Computed values

CuPt-ordered GaInAs2 [R3m], (11-20) face, t_film = 8.3 Å by r²SCAN -> average distance from each atom to its closest neighbor 2.488 Å, film thickness t from the outermost nuclear positions 7.071 Å, minimum atomic pair distance r_min 2.430 Å
SrCd2Sb2, (11-20) film, about 9 Å thick, with P for the outermost Sb by GGA-PBEsol -> valence band maximum below the vacuum level 3.68 eV
gallium mononitride (GaN) by PET-OMAD-S+D3(BJ) (machine-learned potential) -> volume per atom 11.2 Å³/atom [experiment: volume = 11.52 Å³/atom (diffraction)]
InAlN2 [P3m1], (11-20) surface, 6.6 Å film by GGA-PBEsol -> valence band maximum below the vacuum level 5.50 eV
Cu2InGaO4 [P-3m1] by GGA-PBE -> c33 368.4 GPa, c44 23.16 GPa
TiNbRu2 [P4/mmm], (110) face, t_film = 8.6 Å by GGA-PBE -> work function 4.56 eV
SnZnSe2 [R3m], nanosheet, 1 layer thick by LDA (remark: doubtful: it includes the strain energy of another functional's geometry) -> heat of formation -0.26 eV/atom
Fe2Pt8Co5Ni [I-42m] by SevenNet-l3i5 (machine-learned potential) -> heat of formation -0.09 eV/atom
Ge5Si [R3], neutral Ge self-interstitial, 24-atom supercell, Si-rich conditions by PET-OMat-S (machine-learned potential) -> energy of formation 2.79 eV
Ti2NbRu3 [Cmmm] by PET-OMAD-S (machine-learned potential) -> G_VRH 85.48 GPa, polycrystalline Young's modulus (Hill) 226.8 GPa, ω_max(Γ) of the simulation cell 315.9 1/cm, Poisson's ratio (Voigt–Reuss–Hill average) 0.327, longitudinal sound velocity v_l (polycrystalline) 5.971 km/s, v_t (polycrystal) 3.028 km/s
rutile GeO2 [P42/mnm], Fe substituting for Ge, 1 in 8 by GGA-PBE -> total spin magnetic moment of the cell 2 μ_B, highest spin magnetic moment among all atomic sites 1.687 μ_B
Ga2AlPAs2 [P3m1], neutral Ga on the As site (next to 3 Al and 1 Ga), supercell of 24 atoms by r²SCAN -> calculated widest band gap in the vicinity of the Fermi level 0.226 eV, calculated HOMO-LUMO gap 0.000 eV
Li2AuNiO4 [I-4m2] by MACE-MPA-0 (machine-learned potential) -> G_VRH 61.25 GPa, polycrystalline Young's modulus (Hill) 155.8 GPa, c11 214.5 GPa, c12 94.21 GPa, c13 74.09 GPa, c33 140.3 GPa
B2 TiRu [Pm-3m], neutral Ti vacancy, 32-atom cell, Ti-rich by PET-MAD-S 1.6 (machine-learned potential) -> energy of formation 3.85 eV
AuSn2 [Fm-3m], neutral Sn vacancy, 24-atom supercell, Sn-rich conditions by PET-MAD-S 1.6 (machine-learned potential) -> energy of formation 0.37 eV
Cd2SSe [P4/mmm], (110) surface, 8.3 Å film by r²SCAN+rVV10 -> CBM depth below vacuum 5.17 eV